Computed values

Sc4IrPt3 [Pmmm], 193Ir Mössbauer spectrum
functional: DFT-r2SCAN
isomer shift against Ir metal (Ir): 1.40 mm/s

Li4Sc3USe8 [R-3m]
functional: DFT-r2SCAN
net magnetic moment: 0.2 μB per atom

Y₄In₅ [P6₃/mcm, #193]
functional: DFT-r2SCAN
plasma frequency: 2.66 eV
rms Fermi velocity: 3.21 ×10⁵ m/s
resistivity times mean free path: 25.9 ×10⁻¹⁶ Ω m²
lowest plasma frequency: 2.24 eV
highest plasma frequency: 3.35 eV
resistivity times mean free path along best axis: 18.1 ×10⁻¹⁶ Ω m²

Rb4(O2)Br3 [C2/c]
functional: r²SCAN+rVV10
net magnetic moment: 0.1 μB per atom

HoNi₄P₂ [P4₂/mnm, #136]
functional: DFT-r2SCAN
interband ε2 (3 eV): 9.8
interband ε2 (5 eV): 7.8

SrAg₆Ga₄ [P6̄m2, #187]
functional: DFT-r2SCAN
plasma frequency: 5.47 eV
rms Fermi velocity: 7.96 ×10⁵ m/s
resistivity times mean free path: 14.1 ×10⁻¹⁶ Ω m²
lowest plasma frequency: 5.00 eV
highest plasma frequency: 6.32 eV
resistivity times mean free path along best axis: 11.1 ×10⁻¹⁶ Ω m²

Pd6PtAu2 [C2/m]
functional: DFT-r2SCAN
resistivity times mean free path along worst axis: 11.2 ×10⁻¹⁶ Ω m²
spin polarisation of current: 19 %

ThFe2Si2 [I4/mmm]
functional: DFT-r2SCAN
nearest neighbours (Fe–Si): 2.37 Å
nearest neighbours (Th–Si): 3.14 Å

CdI2-type magnesium dichloride
functional: r²SCAN+rVV10
quadrupole coupling size (Cl): 4.40 MHz
highest NQR line (Cl): 2.20 MHz

SrPt₂S₃ [P4₁2₁2, #92]
functional: DFT-r2SCAN
field gradient Vzz (Sr): 3.95 ×10²¹ V/m²
field gradient's asymmetry (Sr): 0.76
quadrupole coupling size (Sr): 29.1 MHz
highest NQR line (Sr): 4.62 MHz

Mg₃Pt₅ [Cmmm, #65]
functional: DFT-r2SCAN
shear modulus: 73.6 GPa
Young's modulus: 193 GPa
Poisson ratio: 0.31
density: 14.2 g/cm³
hydrostatic bulk modulus: 168 GPa
universal anisotropy index: 0.85

lithium cuprate (Li₂CuO₂) [C2/m, #12]
functional: DFT-r2SCAN
elastic constant (C11): 124 GPa
elastic constant (C12): 41.1 GPa
elastic constant (C13): 63.3 GPa
elastic constant (C22): 295 GPa
elastic constant (C23): 71.4 GPa
elastic constant (C33): 215 GPa

SrCr10O15 [Cmce]
functional: r²SCAN+U
volume: 10 Å³ per atom
lab value: volume = 10.18 Å³/atom (diffraction)

SrZn₃(CO₃)₄ [R32, #155]
functional: DFT-r2SCAN
bulk over shear modulus: 4.19
longitudinal sound speed: 6.11 km/s
transverse sound speed: 2.60 km/s
mean sound speed: 2.94 km/s
Debye temperature: 399 K
minimum lattice thermal conductivity: 1.3 W/(m K)

La₂MgPd₃Sn₄ [P4̄m2, #115]
functional: DFT-r2SCAN
bulk modulus: 87 GPa

C₃H₃O₃N₂Br [P2₁/m, #11]
functional: r²SCAN+rVV10
volume: 11 Å³ per atom